{"formula": "diamond cubic Si(0 0 1) surface", "sg": "Fd3̄m, No. 227", "case": "slab thickness 4.1 Å, H-passivated", "xc": "GLLB-SC", "theoretical direct band gap [eV]": 3.944, "experiment": "bulk Si (Fd-3m): smallest direct gap = 3.4 eV (298 K, at Γ)"}
{"formula": "Ge3Si", "sg": "P3m1", "case": "Al substituting for Ge (site 2 of 6), 1 in 24", "xc": "PET-OMat-S (machine-learned potential)", "substitution energy [eV]": 0.40}
{"formula": "BiSbSe2Te", "sg": "R3m", "case": "sheet, 1 layer", "xc": "r2SCAN+D3(BJ)", "ionization energy [eV]": 5.77}
{"formula": "rh-In₂O₃(0001) surface", "case": "film thickness 4.9 Å", "xc": "GGA-PBEsol", "theoretical VBM–CBM gap [eV]": 1.26, "experiment": "bulk In2O3 (rhombohedral (corundum-type), from the matched diffraction card and hexagonal indexing, R-3c): optical gap = 3.08 eV (powder, UV-visible absorption)"}
{"formula": "CuBiOTe", "sg": "P4/nmm, No. 129", "xc": "r²SCAN", "lattice parameter along the a axis [angstrom]": 4.030, "unit-cell parameter c [angstrom]": 9.641, "experiment": "a = 4.039, c = 9.527 Å (293 K, neutron powder diffraction)"}
{"formula": "CdZnSe2", "sg": "Cm", "case": "(010) surface, 6.2 Å film", "xc": "GGA-PBE", "theoretical VBM–CBM gap [eV]": 1.97, "experiment": "bulk CdZnSe2 (alloy, F-43m): band gap = 2.1 eV (experimental value quoted from Adachi's 2009 compilation)"}
{"formula": "ordered Si₀.₅Ge₀.₅(112̄0) surface", "sg": "R3̄m, No. 166", "case": "slab thickness 5.9 Å, H-passivated", "xc": "GGA-PBE", "electron affinity (EA) [eV]": 3.21}
{"formula": "Si₂N₂O", "sg": "Cmc2₁, No. 36", "case": "Ga substituting for Si, 1 out of 12", "xc": "WC", "remark": "doubtful", "total magnetization of the cell [μ_B]": 0.251, "largest single-site spin moment (m_max) [μ_B]": 0.041}
{"formula": "ordered Si₀.₈₇₅Ge₀.₁₂₅", "sg": "R3, No. 146", "xc": "GGA-PBEsol", "density of states N(E) averaged over approximately EF ± 0.4 eV [states/eV per atom]": 0.120}
{"formula": "Sn₆SiGeO₁₆", "sg": "Immm, No. 71", "xc": "GGA-PBEsol", "average electron effective mass [m0]": 0.20}
{"formula": "ZnGeN₂(112̄0) surface", "sg": "R3m, No. 160", "case": "film thickness 8.0 Å", "xc": "LDA", "electron affinity (EA) [eV]": 5.43}
{"formula": "AgFeGa₄Se₈", "sg": "C2, No. 5", "case": "neutral interstitial Fe, 28-atom simulation cell, with respect to the elemental phases", "xc": "PET-OMat-S (machine-learned potential)", "ΔEf [eV]": 0.10}
{"formula": "ScAlO₃", "sg": "R3c, No. 161", "xc": "LDA", "lattice parameter along the a axis [angstrom]": 5.031, "unit-cell parameter c [angstrom]": 13.00}
{"formula": "BaSrHf₂O₆", "sg": "Cmmm, No. 65", "case": "Fe substituting for Hf, 25% Fe-doped", "xc": "r2SCANh", "theoretical energy gap between occupied and unoccupied states [eV]": 0.000, "total magnetization of the cell [μ_B]": 4, "largest single-site spin moment (m_max) [μ_B]": 3.732}
{"formula": "WMoS₂Te₂", "sg": "P3m1, No. 156", "case": "P substituting for S (next to 3 W), 12.5% P-doped", "xc": "PBE+rVV10L", "theoretical energy gap between occupied and unoccupied states [eV]": 0.000}
{"formula": "FeTeS(1 0 0) surface", "sg": "Pmn2₁, No. 31", "case": "film thickness 3.6 Å", "xc": "LDA+U", "remark": "doubtful", "ionization energy [eV]": 5.30}
{"formula": "WN(101̄0) surface", "sg": "P6₃/mmc, No. 194", "case": "film thickness 4.9 Å", "xc": "GGA-PBEsol", "work function φ [eV]": 4.94, "experiment": "WN (phase not stated): work function = 5 eV (capacitor top electrode material)"}
{"formula": "SnCdSeTe(112̄0) surface", "sg": "R3m, No. 160", "case": "film thickness 8.7 Å", "xc": "GGA-PBEsol", "electron affinity (EA) [eV]": 4.08}
{"formula": "Pt7Au", "sg": "Fm-3m", "xc": "r²SCAN", "calculated density [g/cm³]": 20.89, "average nearest-neighbor distance [angstrom]": 2.800, "lattice parameter along the a axis [angstrom]": 7.921, "average distance from Pt to its 12 nearest neighbors [angstrom]": 2.800, "average distance from Au to its 12 nearest neighbors [angstrom]": 2.800}
{"formula": "Ag9In2Sn", "sg": "P-3m1", "case": "Hg substituting for In, 25% Hg", "xc": "GGA-PBE", "density of states N(E) averaged over approximately EF ± 0.4 eV [states/eV per atom]": 0.292}
{"formula": "FePd₂Ni₄", "sg": "C2/m, No. 12", "xc": "PET-OMat-S (machine-learned potential)", "bulk modulus K [GPa]": 183}
{"formula": "YSc2N3", "sg": "I4/mmm", "case": "(110) surface, 9.3 Å film", "xc": "PET-OMAD-S+D3(BJ) (machine-learned potential)", "surface energy γ [J/m^2]": 1.71}
{"formula": "ordered Zr₀.₅Ti₀.₅Si₂", "sg": "Amm2, No. 38", "case": "neutral Ti-site vacancy, supercell size: 30 atoms", "xc": "GGA-PBE", "mean radial shift ⟨Δr⟩ of the defect's first neighbours (negative if inward) [angstrom]": -0.093, "maximum host-atom displacement [angstrom]": 0.157}
{"formula": "InSbSTe₂", "sg": "R3m, No. 160", "case": "two-dimensional crystal, thickness of 2 layers", "xc": "HSE06@PBE", "remark": "doubtful", "ionization energy [eV]": 5.64}